## zirconium diselenide, two-dimensional structure
PBE0@PBE results
E_vac − E_CBM: 4.39 eV

## Nb1 Pt2 S6 (C2/m)
DFT (LDA) results
remark: doubtful: it includes the strain energy of another functional's geometry
enthalpy of formation: -0.63 eV per atom

## Na2VMo2O8 (P-1)
DFT-r2SCAN results
magnetization M: 0.23 μB/atom

## Al2 Cu2 Li1 (P4/nmm)
PBE+D3(BJ) results
remark: doubtful
density of states N(E) averaged over approximately EF ± 0.2 eV: 0.406 states/eV per atom

## Al2 In1 P3 (P3m1)
DFT-PBEsol results
density ρ: 3.288 g/cm^3
nearest-neighbor distance averaged over all atoms: 2.391 Å
a-axis length: 3.963 Å
c-axis length: 9.717 Å
mean distance between the phosphorus site and the 4 closest atoms: 2.429 Å

## Bi2Te2Se (R-3m), -3% biaxial strain in the (0001) plane
PBE+D3(BJ) results
atomic volume: 30.8 Å^3/atom

## CrB (Cmcm)
DFT-r2SCAN results
atomic volume: 8.2 Å^3/atom
expt.: volume 8.55 Å³/atom (diffraction)

## lead scandium antimonate (Amm2)
DFT-PBEsol results
atomic volume: 13.5 Å^3/atom